First-principles data

Formula  Symmetry  System  lab value  Method  Mean atomic volume [Å³ per atom]
Ir2 Si1  Fm3̄m, No. 225  -  -  DFT-PBE  15
Bi1 Ir1 Li1  P4/nmm, No. 129  -  -  r²SCAN+rVV10  19
BeAl₂O₄ (beryllium aluminate)  Fd3̄m, No. 227  -  BeAl2O4 (Pnma): volume 8.14 Å³/atom (diffraction)  DFT (r2SCAN)  8
C1 Na1 Y3  P3̄m1, No. 164  -  -  r²SCAN+rVV10  28
La2 Mg1 Sb2 Sc1  P4̄m2, No. 115  -  -  r²SCAN+rVV10  28
CsCl-type LaZn  Pm3̄m, No. 221  -  volume 26.37 Å³/atom (diffraction)  DFT-PBE  27
Ga2 La2 Mg1  P4/mbm, No. 127  -  -  DFT-PBEsol  26
La2Ni2Cd  P4/mbm  -  -  r²SCAN+rVV10  22
Cs2 Pd1 Pt2 S4  Fmmm, No. 69  -  -  r²SCAN+rVV10  26
Ca2MnIrSi2  P-4m2  -  -  DFT (r2SCAN)  20
Na1 Pt3 Zr2  Cmcm, No. 63  spin-unpolarized  -  r²SCAN+rVV10  20
kyawthuite (bismuth antimonate)  -  -  volume 12.86 Å³/atom (293 K, diffraction)  r²SCAN+D4  13
CaThCu2Si2  P-3m1  -  -  DFT (r2SCAN)  20
CsBePO₄ (cesium beryllium phosphate)  P6₃mc, No. 186  -  CsBePO4 (Pnma): volume 14.15 Å³/atom (diffraction)  DFT (r2SCAN)  14
Cs2BeGeO4  F-43m  -  -  DFT (r2SCAN)  16
Al1 Ba1 Ca1 Po5 Y1  Cmc2₁, No. 36  -  -  r²SCAN+rVV10  36
Ba2 Li2 P1  P6₃/mmc, No. 194  -  -  DFT (r2SCAN)  38
Cu3 S8 Sb4  Pm, No. 6  -  -  DFT-PBE  24
monoclinic sodium yttrium chloride  -  -  volume 25.23 Å³/atom (293 K, diffraction)  r²SCAN+rVV10  24
H2 K1 Ni4 Se2  Cmmm, No. 65  -  -  DFT-PBE  14
calcite-type lutetium borate  -  -  volume 11.31 Å³/atom (diffraction)  DFT (r2SCAN)  11
H1 Ni4 Sn4 Th4  R3m, No. 160  spin-unpolarized  -  DFT (r2SCAN)  22
Br1 Cl4 Na5  I4/mmm, No. 139  -  -  DFT (r2SCAN)  23
Cu1 Ni1 Zn1  Cmmm, No. 65  -  -  DFT (r2SCAN)  12
Co2P  Fm-3m  -  Co2P (Pnma): volume 10.92 Å³/atom (diffraction)  DFT-PBE  11
RhSi (rhodium silicide)  P6₃/mmc, No. 194  -  RhSi (P21/c): volume 13.04 Å³/atom (diffraction)  DFT (r2SCAN)  15
Mg2 Pm1  Fd3̄m, No. 227  -  -  DFT (r2SCAN)  27
ilmenite TiSnO₃  -  -  -  DFT (r2SCAN)  16
Be1 N2 W1  P6₃mc, No. 186  -  -  DFT (r2SCAN)  9
LaNiGe  P-6m2  -  -  DFT (r2SCAN)  21
Y₂WO₆ (yttrium oxytungstate)  I4̄2m, No. 121  -  Y2WO6 (P212121): volume 12.98 Å³/atom (diffraction)  DFT (r2SCAN)  13
Ge3Si2Te5  Cm  -  -  r²SCAN+D4  27